Calculated properties

We ran DFT-r2SCAN on GaNbO4 in I-4 and found that its volume is 24.9 Å³/atom. In the lab, GaNbO4 (C2) shows a volume of 12.59 Å³/atom (diffraction).